First-principles data

Q: What does r²SCAN give for orthorhombic Fe8GaGe2 (Immm)?
A: The D(E) averaged from about 0.4 eV below to about 0.4 eV above E_F is 0.500 states/eV per atom, the spin polarization near E_F is -22.95 % and the max. atomic spin moment m_s is 2.661 Bohr magnetons.

Q: What does TPSS give for cubic CaSiO3 perovskite (Pm-3m) ((001) plane strained biaxially by -1.5%)?
A: The calculated minimum vertical band gap is 5.802 eV.

Q: What does r²SCAN give for CrPt3 (I4/mmm)?
A: The magnetic moment per atom is 0.71 μ_B/atom.
As measured, Cr0.25Pt0.75 (Pm-3m) has a saturation moment per atom of 0.63 μB (spontaneous magnetization).

Task: estimate the HSE result for scheelite-type YVO4 (I41/a) (ε_[001] = -1.5%, uniaxial).
Answer: V/N 11.7 A^3/atom
Experimentally, unstrained YVO4 (I41/amd) has a volume of 13.28 Å³/atom (diffraction).

Q: What does RS-DDH give for Ag2CuF4 (Cmce) (-0.5% biaxial strain in the (001) plane) (remark: doubtful: the step to a band edge, which was taken from another method's bands, may not hold here)?
A: The calculated band gap E_g is 3.34 eV.

Q: What does GGA-PBEsol give for tetragonal Ba2Pt4In3Ga (P-4m2) (remark: doubtful)?
A: The D(E) averaged from about 0.2 eV below to about 0.2 eV above E_F is 0.613 states/eV per atom.

Task: estimate the TASK result for KNaMnH6 (F-43m).
Answer: m_e* 0.71 m0

Task: estimate the GGA-PBEsol result for tetragonal Ti3Fe4Sn (P4/mmm) (fixed Ti3Fe4Ga cell).
Answer: spectral reflectance at 589 nm 58.65 %, n(589 nm) 4.668, 589 nm extinction coefficient 3.610, n(193 nm) 1.221 and 193 nm extinction coefficient 2.578

Q: What does HSE give for hexagonal V4C2InSn (P-6m2) (remark: doubtful: the average over energy may be far from the value at the Fermi level itself, and can even change the other way)?
A: The D(E) averaged from about 0.2 eV below to about 0.2 eV above E_F is 0.487 states/eV per atom.

Q: What does GGA-PBEsol give for C14 TiCr2 (P63/mmc) (-3% biaxial strain in the (0001) plane, other dimensions held)?
A: The D(E) averaged from about 0.4 eV below to about 0.4 eV above E_F is 0.746 states/eV per atom, the strain energy is 38.66 meV/atom and the average in-plane normal stress (+ tensile, − compressive) is -16.91 GPa.

Q: What does GGA-PBEsol give for rhombohedral CaAsO3 (R-3)?
A: The modulus of rigidity (Hill average) is 47.01 GPa, the Young's modulus E in the Hill approximation is 128.1 GPa, the elastic stiffness constant C11 is 268.0 GPa, the elastic stiffness constant C12 is 128.8 GPa and the elastic stiffness constant C13 is 93.96 GPa.

Task: estimate the GGA-PBEsol result for cubic IrAgZnGa (F-43m) (remark: without LO-TO splitting).
Answer: highest optical phonon frequency at Γ 178 1/cm

Task: estimate the HSE result for rhombohedral Ir3Zn4 (R-3m).
Answer: elastic stiffness constant C33 254.3 GPa, elastic stiffness constant C44 35.24 GPa, Poisson's ratio from the Hill-averaged bulk and shear moduli 0.368, longitudinal sound velocity v_l (polycrystalline) 4.219 km s⁻¹, transverse elastic wave velocity in the polycrystal 1.930 km s⁻¹ and θ_D^el 262.8 K

Q: What does HSE give for AuSn2Sb3 (Cc) (remark: doubtful: it includes the strain energy of another functional's geometry)?
A: The formation energy is -0.02 eV per atom.

Task: estimate the r²SCAN result for tetragonal Au3Cu4Si (P4/mmm) (P = 9 GPa).
Answer: V/N 13.3 A^3/atom

Q: What does TASK give for orthorhombic LiUFe4P4 (Cmmm)?
A: The D(E) averaged from about 0.2 eV below to about 0.2 eV above E_F is 0.610 states/eV per atom.

Task: estimate the r²SCAN result for tetragonal Ag2ZnO4 (I41/a).
Answer: V/N 11.6 A^3/atom

Task: estimate the optB88-vdW result for tetragonal BiFeO3 (P4mm) (ε_[100] = -1.5%, uniaxial).
Answer: magnetic moment per atom 0.00 μ_B/atom
In experiments on BiFeO3 (perovskite), the saturation moment per atom is 0.01 μB (in a saturating field, 5 K, weak ferromagnetism of canted antiferromagnet, epitaxial film, SQUID magnetometry).

Q: What does Buckingham (force field) give for anatase TiO2 (I41/amd)?
A: The modulus of rigidity (Hill average) is 58.64 GPa, the Young's modulus E in the Hill approximation is 158.4 GPa, the energy relative to the Pbcn phase is 89.31 meV/atom, the Poisson's ratio from the Hill-averaged bulk and shear moduli is 0.350, the longitudinal sound velocity v_l (polycrystalline) is 8.080 km s⁻¹ and the transverse elastic wave velocity in the polycrystal is 3.878 km s⁻¹.
As measured, TiO2 (phase not stated) has a Young's modulus of 283 GPa (298 K, isotropic average from single-crystal elastic constants). As measured, TiO2 (rutile, P42/mnm) has a Poisson's ratio of 0.28, a longitudinal speed of sound of 9.2 km/s (single crystal, 298 K, Hill average from single-crystal constants, Brillouin scattering) and a transverse speed of sound of 5.076 km/s (single crystal, 298 K, Hill average from single-crystal constants, Brillouin scattering). As measured, TiO2 (tetragonal) has a shear modulus of 113 GPa (293 K, polycrystal average from single-crystal data).

Q: What does r²SCAN-L give for orthorhombic MnIr3Pd (Imm2) (remark: not the ground state)?
A: The D(E) averaged from about 0.2 eV below to about 0.2 eV above E_F is 1.019 states/eV per atom, the spin polarization near E_F is 10.41 % and the max. atomic spin moment m_s is 2.893 Bohr magnetons.

Task: estimate the HSE06+D3 result for triclinic C34H54Te2 (P-1).
Answer: mass density 1.532 g/cm^3, avg. NN distance r_NN 1.135 Å, lattice parameter a 4.123 Å, b lattice parameter 6.359 Å, lattice parameter c 30.26 Å and average distance from the Te site to its 2 nearest neighbors 2.075 Å

Q: What does r²SCAN give for cubic Cu3N ((110)-plane biaxial strain: +1.6%, cell clamped out of plane)?
A: The avg. NN distance r_NN is 1.912 Å, the distance from copper to the closest atom in its first coordination shell is 1.909 Å and the distance from copper to the furthest atom in its first coordination sphere is 1.924 Å.

Task: estimate the GGA-PBEsol result for orthorhombic Cu4InGaAl2S8 (Amm2) (ε_[100] = +1%, uniaxial).
Answer: m_e* 0.15 m0

Task: estimate the HSE03 result for tetragonal MnCo2Pd9 (P4/mmm) (fixed MnCo2Ni9 cell).
Answer: magnetic moment per atom 0.96 μ_B/atom